Calculated properties

AM05 run on CuRuHf₂ (Fm3̄m, cubic) finished: density of states within about 0.2 eV of the Fermi level = 0.727 states/eV per atom, mean Fermi velocity = 3.861 10⁵ m/s
r²SCAN run on Al₂TaTi₃C₂ (P3m1, trigonal) finished: formation energy = -0.8 eV/atom
optB88-vdW run on TiWSe₃Te (P3m1, trigonal), -4.5% biaxial strain in (0001), no Poisson relaxation finished: density of states within about 0.4 eV of the Fermi level = 0.448 states/eV per atom
vdW-DF2 run on La3AuGa2 (P4/mmm) finished: volume = 30 Å³/atom
GGA-PBEsol run on Cs3K3TeS2Se3 (R3) finished: formation energy = -0.9 eV/atom
LDA run on In₃PAsSb (Cm, monoclinic) finished: theoretical band gap = 0.0 eV
HSE06 run on L12 Rh₃Nb, under biaxial strain of -3% in the (111) plane finished: theoretical band gap = 0.0 eV
HSE06 run on Zn₂CaAs₂ (P3̄m1, trigonal) finished: theoretical smallest direct gap = 1.363 eV
GGA-PBEsol run on Ag2NiCu (P4/mmm) finished: bulk modulus = 150 GPa
HSE06 run on Al₃GaSb₃As (Pmm2, orthorhombic), +1.5% biaxial strain in (100), no Poisson relaxation finished: theoretical smallest direct gap = 1.106 eV, energy relative to the unstrained cell = 5.491 meV/atom, mean in-plane stress, positive in tension = 2.059 GPa
MACE-MPA-0 (machine-learned potential) run on CdZnIn4O8 (R3m), +0.8% biaxial strain in the (0001) plane finished: volume = 14 Å³/atom
GGA-PBEsol run on TaSr₂NO₃ (Cmcm, orthorhombic), -3.6% biaxial strain in (010), no Poisson relaxation (remark: doubtful) finished: mean electronic relative permittivity = 6.049, long-wavelength refractive index (mean over directions) = 2.460
SCAN run on Al₃Ga₂PtSc₃ (P6̄2m, hexagonal) finished: volume = 17 Å³/atom
r²SCAN run on Cd₂SnSSe₂ (P3m1, trigonal) finished: lowest optical phonon at the zone centre (negative if imaginary) = 45.90 cm⁻¹
HSE06 run on Au₄PtBa (Cmmm, orthorhombic) finished: volume = 22 Å³/atom
r²SCAN run on α-Al₄SiC₄, under biaxial strain of +1.5% in the (0001) plane finished: lowest optical phonon at the zone centre (negative if imaginary) = 84.54 cm⁻¹
r²SCAN run on AlCuPt₂ (P4/mmm, tetragonal) (remark: without LO-TO splitting) finished: highest zone-center phonon = 254 cm-1
PBEsol+D3(BJ) run on InAgTe₂ (I4̄2d, tetragonal), uniaxial strain ε = +0.75% along [110] finished: theoretical band gap = 0.2 eV [measured: unstrained InAgTe2 (I-42d): band gap 1.0 eV (bulk)]
HSE06 run on Pt3Ag2Cu (P-3m1) finished: bulk modulus = 182 GPa
HSE06 run on TiGeO₄ (I4̄m2, tetragonal), under biaxial strain of -2.4% in the (110) plane finished: lowest optical phonon at the zone centre (negative if imaginary) = 187.6 cm⁻¹
r²SCAN run on BiKS₂ (R3m, rhombohedral) finished: theoretical band gap = 1.7 eV [measured: BiKS2 (R-3m): band gap 1.55 eV (powder, diffuse reflectance)]
r2SCAN+SOC run on IrBa (R3̄m, rhombohedral), under 2 GPa pressure (remark: doubtful) finished: magnetic moment = 0.2 μB/atom
r²SCAN run on Al₃RuMn₂ (P4/mmm, tetragonal) finished: lattice constant a = 3.053 Å, lattice constant c = 8.731 Å, density = 5.956 g/cm³, mean distance to the nearest neighbour = 2.574 Å, mean distance from Al to its 8 nearest neighbours = 2.604 Å
GGA-PBEsol run on BaO₂ (Immm, orthorhombic) finished: highest zone-centre vibration of the computed cell = 880.2 cm⁻¹
RS-DDH run on Cd₂ZnSe₃ (P3m1, trigonal), uniaxial strain ∥ [0001]: -3%, transverse dimensions constant finished: theoretical band gap = 1.8 eV [measured: unstrained Cd2ZnSe3 (alloy, P63mc): band gap 1.99 eV (295 K, photoluminescence)]
r²SCAN run on RuW₄ (I4/mmm, tetragonal), at the lattice parameters of W₄Ag finished: resistivity times mean free path, ρλ (along c) = 7.655 10⁻¹⁶ Ω m²
MVS run on Mg₃BeS₃Se (R3m, rhombohedral) finished: electron effective mass = 0.42 m_e
HSE06 run on HgZn₂Te₃ (I2₁2₁2₁, orthorhombic) (remark: doubtful: it includes the strain energy of another functional's geometry) finished: energy of mixing from ZnTe and HgTe in the P6422 structure = 10.73 meV/atom
MACE-MPA-0 (machine-learned potential) run on Co₂ZrP₂ (I4/mmm, tetragonal) finished: lowest optical phonon at the zone centre (negative if imaginary) = 112.2 cm⁻¹
EAM (force field) run on MoPt2Au2 (P-3m1), -1% uniaxial strain along [1-100] finished: lowest optical phonon at the zone centre (negative if imaginary) = 27.97 cm⁻¹
GGA-PBEsol run on Ga₂NP (P3m1, trigonal), +2.4% biaxial strain in (101̄0), no Poisson relaxation (remark: doubtful) finished: resistivity at 300 K = 42 μΩ cm
GGA-PBEsol run on Ni5GeGa (P4/mmm) finished: elastic constant C33 = 200.4 GPa, elastic constant C44 = 111.6 GPa, Poisson's ratio (Hill average) = 0.343, longitudinal speed of sound in a polycrystal = 5.497 km/s, transverse speed of sound in a polycrystal = 2.689 km/s, elastic Debye temperature = 393.7 K